Simulation summary

Task: estimate the r2SCAN+D3(BJ) result for TiPt₂S₆ in R3̄.
Answer: atomic volume 19 Å3/atom

Q: What does PBEsol give for Rb₂LaYO₄ in P2/m (at the lattice parameters of K₂LaYO₄)?
A: The optical absorption threshold at 10 per micron is 4.406 eV, the reflectance at 589 nm is 12.43 %, the refractive index n (λ = 589 nm) is 2.089, the Im(ñ) at 589 nm is 0.000, the refractive index n (λ = 193 nm) is 2.279 and the Im(ñ) at 193 nm is 0.929.

Task: estimate the HSE06 result for Sc₅Ga₃N₈ in C222.
Answer: optical absorption threshold at 10 per micron 3.415 eV, reflectance at 589 nm 24.22 %, refractive index n (λ = 589 nm) 2.938, Im(ñ) at 589 nm 0.000, refractive index n (λ = 193 nm) 2.840 and Im(ñ) at 193 nm 1.439

Q: What does HISS give for Ru₁₁Si₅ in Pm3̄m (remark: doubtful: the cell isn't fully relaxed)?
A: The calculated band gap is 0.0 eV.

As measured, TiAl3 (Pm-3m) has a = 4.001 Å (metastable L1_2, AuCu3 type, made by mechanical alloying). As measured, TiAl3 (tetragonal, I4/mmm) has a density of 3.37 g/cm³.
Task: estimate the r2SCAN result for L12 titanium trialuminide.
Answer: cell parameter a 3.954 Å, crystal density 3.461 g/cm^3, average nearest-neighbor distance 2.796 Å, shortest Al–neighbor distance in the first coordination shell 2.796 Å and maximum distance from Al to its first-shell neighbors 2.796 Å

Task: estimate the GW (G0W0 from HSE06) result for Al2SeSCl2 in Pm (-2.4% uniaxial strain along [010]).
Answer: optical absorption threshold at 10 per micron 6.637 eV, reflectance at 589 nm 9.808 %, refractive index n (λ = 589 nm) 1.912, Im(ñ) at 589 nm 0.000, refractive index n (λ = 193 nm) 2.530 and Im(ñ) at 193 nm 0.072

Q: What does BEEF-vdW give for BaSrMg₅Ag₅ in Pmmm?
A: The density of electronic states g(E) within roughly 0.4 eV on either side of the Fermi level is 0.518 states/eV per atom.

Task: estimate the r2SCAN result for Pt₅Ni₃ in I4̄m2.
Answer: net magnetization 0.6 μB per atom

Task: estimate the PBEsol result for LaMg₅ in F4̄3m (remark: without LO-TO splitting).
Answer: ω_max(Γ) 332 cm-1

Task: estimate the MS-PBEl result for Y₄AsP₂Se in P2/m.
Answer: formation energy per atom -1.8 eV per atom

Experiment gives VPd3 (I4/mmm) a volume of 14.34 Å³/atom (diffraction).
Q: What does MACE-MPA-0 (machine-learned potential) give for TiAl3-type VPd₃ (remark: not the ground state)?
A: The atomic volume is 15 Å3/atom.

Q: What does r2SCAN give for Cr₄InTe₈ in F4̄3m (parallel spins)?
A: The atomic volume is 29 Å3/atom.

In the lab, SiO2 (amorphous) shows an electron mass of 0.5 m_e (film, tunnelling effective mass, thermally grown thin oxide, Fowler-Nordheim tunnelling).
Q: What does MVS give for keatite (silicon dioxide) (under uniaxial strain of +1.5% in the [001] direction)?
A: The effective mass of electrons is 0.54 m_0.

Q: What does optPBE-vdW give for Co₃Sn₂ in P4/mmm?
A: The atomic volume is 15 Å3/atom.

Q: What does PET-OMat-S (machine-learned potential) give for Rb2MoWCl12 in R-3m (+3% biaxial strain in the (0001) plane)?
A: The atomic volume is 32 Å3/atom.

Task: estimate the HSE06 result for Cu₄ZnCdGe₂S₂Se₆ in Cm (at 1.5 GPa).
Answer: calculated smallest direct gap 1.151 eV